{"formula": "rock-salt ScN", "sg": "Fm-3m", "xc": "HSE12", "V/N [Å^3/atom]": 11.3, "experiment": "volume 10.94 Å³/atom (diffraction)"}
{"formula": "Ru₂RhAl₄", "sg": "R3̄m, No. 166", "xc": "DFT-HSE06", "V/N [Å^3/atom]": 14.5}
{"formula": "ScGe₃BiTe₆", "sg": "R3m, No. 160", "xc": "rev-vdW-DF2", "V/N [Å^3/atom]": 29.6}
{"formula": "Nb₄CrCuB₄", "sg": "P4/m, No. 83", "xc": "DFT (LDA)", "enthalpy of formation [eV per atom]": -0.62}
{"formula": "IrSi₄O₁₀", "sg": "P4/ncc, No. 130", "case": "in the CoSi₄O₁₀ lattice", "xc": "LDA+U", "highest spin magnetic moment among all atomic sites [μ_B]": 1.730}
{"formula": "Li₅BiO₅", "sg": "C2/m, No. 12", "xc": "MACE-MPA-0 (machine-learned potential)", "VRH shear modulus G [GPa]": 50.83, "modulus of elasticity (Hill average) [GPa]": 126.1, "Poisson's ratio from the Hill-averaged bulk and shear moduli": 0.240, "aggregate compressional wave velocity V_P [km s⁻¹]": 5.815, "polycrystalline transverse sound velocity [km s⁻¹]": 3.399, "θ_D from the mean sound velocity [K]": 503.0}
{"formula": "Pd₅Cu", "sg": "P6̄m2, No. 187", "xc": "DFT-r2SCAN", "bulk modulus B [GPa]": 179}
{"formula": "Ba₄TiRuO₈", "sg": "Cmmm, No. 65", "xc": "DFT-PBEsol", "D(E) averaged from about 0.4 eV below to about 0.4 eV above E_F [states/eV per atom]": 0.268, "degree of spin polarisation around E_F [%]": -88.90, "highest spin magnetic moment among all atomic sites [μ_B]": 1.308}
{"formula": "C8H6N2O2Te4", "sg": "P-1", "case": "at 1.5 GPa", "xc": "DFT-r2SCAN", "D(E) averaged from about 0.4 eV below to about 0.4 eV above E_F [states/eV per atom]": 0.067}
{"formula": "MgCd₂Sc₆Al₃", "sg": "C2/m, No. 12", "xc": "r2SCAN+SOC", "V/N [Å^3/atom]": 20.7}
{"formula": "MnAl6Pb2", "sg": "P-62m", "xc": "HISS", "remark": "doubtful", "minimum optical phonon frequency ω_min at the Γ point (imaginary modes negative) [cm-1]": 41.03}
{"formula": "Ga3Al5N7P", "sg": "P3m1", "case": "+2.25% shear strain between [1-100] and [0001]", "xc": "DFT-r2SCAN", "D(E) averaged from about 0.4 eV below to about 0.4 eV above E_F [states/eV per atom]": 0.056, "E_strained − E_unstrained [meV atom⁻¹]": 1.635, "shear stress component [GPa]": 1.966}
{"formula": "ordered Sn₀.₃₇₅Ge₀.₃₁₂₅Si₀.₃₁₂₅", "sg": "P3m1, No. 156", "case": "(0001) in-plane biaxial strain of +2%", "xc": "DFT-r2SCAN", "E_strained − E_unstrained [meV atom⁻¹]": 9.275, "average in-plane stress (σ_xx + σ_yy)/2 (tensile > 0) [GPa]": 2.838}
{"formula": "Y₂PtZn", "sg": "P4/mmm, No. 123", "case": "in the Y₂NiZn lattice", "xc": "SevenNet-l3i5 (machine-learned potential)", "VRH shear modulus G [GPa]": 25.14, "modulus of elasticity (Hill average) [GPa]": 69.65, "single-crystal elastic constant C11 [GPa]": 131.4, "single-crystal elastic constant C12 [GPa]": 87.83, "single-crystal elastic constant C13 [GPa]": 87.83, "single-crystal elastic constant C33 [GPa]": 120.6}
{"formula": "Y₂ZnPtO₆", "sg": "C2/m, No. 12", "xc": "MS2", "remark": "doubtful: it includes the strain energy of another functional's geometry", "enthalpy of formation [eV per atom]": -2.24}
{"formula": "TiNiGe half-Heusler", "case": "ε = +2.4% along [111], all other strain components zero", "xc": "HSEsol", "theoretical lowest direct band-gap energy E_dir [eV]": 1.710, "orientationally averaged effective hole mass (harmonic average) [m_e]": 0.721, "E_strained − E_unstrained [meV atom⁻¹]": 8.068, "longitudinal stress in uniaxial tension (+) or compression (−) [GPa]": 7.314}
{"formula": "ordered PbMgS₀.₅Se₁.₅", "sg": "P4mm, No. 99", "xc": "DFT-r2SCAN", "remark": "doubtful", "m_e* [m_e]": 0.46}
{"formula": "Hf3NbZn8", "sg": "P3m1", "xc": "DFT-PBEsol", "V/N [Å^3/atom]": 15.5}
{"formula": "2H-niobium diselenide", "case": "+1.5% strain applied along the [11̄00] axis", "xc": "r2SCAN+D3(BJ)", "mean transverse strain ε_trans [%]": -0.370}
{"formula": "Ta₃Co₅", "sg": "Cmmm, No. 65", "case": "ε = -3.6% along [010], all other strain components zero", "xc": "DFT-PBEsol", "D(E) averaged from about 0.2 eV below to about 0.2 eV above E_F [states/eV per atom]": 0.907, "E_strained − E_unstrained [meV atom⁻¹]": 19.83, "longitudinal stress in uniaxial tension (+) or compression (−) [GPa]": -14.08}
{"formula": "Fe₅Ir₄", "sg": "I4/mmm, No. 139", "xc": "mBEEF", "remark": "not the ground state", "magnetic moment per atom [Bohr magnetons per atom]": 1.51}
{"formula": "FeRhO4", "sg": "Imm2", "xc": "DFT-r2SCAN", "D(E) averaged from about 0.4 eV below to about 0.4 eV above E_F [states/eV per atom]": 0.375, "degree of spin polarisation around E_F [%]": -6.75, "highest spin magnetic moment among all atomic sites [μ_B]": 1.609}
{"formula": "NiAs-type BaO", "sg": "P63/mmc", "case": "-1.6% biaxial strain in the (11-20) plane", "xc": "G0W0+BSE", "optical reflectivity at a wavelength of 589 nm [%]": 14.30, "index of refraction n for 589 nm light": 2.216, "experiment": "unstrained BaO (Fm-3m): refractive index 1.9 (300 K, over 400-700 nm)"}
{"formula": "hexagonal Gd2O2S", "sg": "P-3m1", "case": "+0.75% biaxial strain in the (11-20) plane", "xc": "CHGNet 0.3.0 (machine-learned potential)", "V/N [Å^3/atom]": 17.5, "experiment": "unstrained Gd2O2S (P-3m1): volume 17.15 Å³/atom (293 K, diffraction)"}
{"formula": "HfSb", "sg": "P2₁3, No. 198", "xc": "r2SCAN-L", "V/N [Å^3/atom]": 22.1}
{"formula": "NbV₂W₉", "sg": "Immm, No. 71", "case": "+5.4% [010]/[001] shear strain", "xc": "PET-OMat-S (machine-learned potential)", "E_strained − E_unstrained [meV atom⁻¹]": 13.94, "shear stress component [GPa]": 5.370}
{"formula": "ordered In₀.₅Al₀.₅Se", "sg": "R3̄m, No. 166", "xc": "DFT-PBEsol", "bulk modulus B [GPa]": 53}
{"formula": "Ba₃Fe₂CuO₈", "sg": "Pmmm, No. 47", "xc": "DFT-PBEsol", "enthalpy of formation [eV per atom]": -1.93}
{"formula": "W3MoO12", "sg": "I4mm", "xc": "DFT (LDA)", "V/N [Å^3/atom]": 13.6}
{"formula": "HfZr3O8", "sg": "P-4m2", "xc": "DFT-PBEsol", "total (electronic + ionic) dielectric constant": 54.7}
{"formula": "YZr₂Au₄Zn", "sg": "R3̄m, No. 166", "xc": "MACE-MPA-0 (machine-learned potential)", "enthalpy of formation [eV per atom]": -0.53}
{"formula": "BaAl₂O₄ (barium monoaluminate)", "sg": "P6₃22, No. 182", "xc": "DFT-r2SCAN", "V/N [Å^3/atom]": 14.9, "experiment": "volume 14.88 Å³/atom (diffraction)"}